## skutterudite RhSb₃
PBE results
ΔEf: -0.38 eV/atom
lab value: formation enthalpy -135.2 kJ/mol, or -0.3503 eV/atom (powder, high-temperature direct synthesis calorimetry)

## rhombohedral Sb₂Te₃ (space group R-3m)
optB86b-vdW results
ΔEf: -0.12 eV/atom
lab value: formation enthalpy -58.9 kJ/mol (at 298 K, by electromotive force measurements)

## GaMo4S8 (space group F-43m)
RPBE results
local spin moment on Mo: 0.16 μ_B

## austenitic Ni₂MnGa
revPBE results
net magnetic moment μ: 1.05 μB per atom
lab value: saturation moment per atom 1.04 μB (L21, spontaneous magnetisation at 4.2 or 5 K)

## orthorhombic CrAs
B3LYP results
average volume per atom: 17.7 A^3/atom
lab value: volume 15.57 Å³/atom (diffraction)

## rocksalt PbTe (space group Fm-3m)
RPBE results
ΔEf: -0.42 eV/atom
lab value: formation enthalpy -70.6 kJ/mol, or -0.366 eV per atom (at 298 K)

## scheelite-type BaWO₄
HSEsol results
remark: without LO-TO splitting
highest phonon wavenumber at q = 0 (without LO–TO splitting): 969 cm⁻¹
lab value: highest zone-centre phonon 925 cm⁻¹ (spontaneous Raman)

## tetragonal LaNiO₂ (space group P4/mmm)
MS2 results
polycrystalline shear modulus G: 74.4 GPa
polycrystalline Young's modulus E: 193 GPa
isotropic Poisson ratio ν: 0.300
C11: 326 GPa
C12: 144 GPa
C13: 74.3 GPa

## powellite (CaMoO₄)
HSE06 results
average volume per atom: 13.1 A^3/atom
lab value: volume 12.98 Å³/atom (diffraction)

## SrIn2O4 (space group Pnma)
HSE06 results
ΔEf: -2.01 eV/atom

## α-V₂O₅ (space group Pmmn)
MS2 results
length of lattice vector a: 3.547 Å
lattice constant b: 11.496 Å
c-axis lattice parameter: 4.409 Å
lab value: a = 3.571, b = 11.544, c = 4.383 Å (diffraction, on the paper's own axes)

## D022 TaAl₃
PBEsol results
average volume per atom: 15.6 A^3/atom
lab value: volume 15.75 Å³/atom (293 K, diffraction)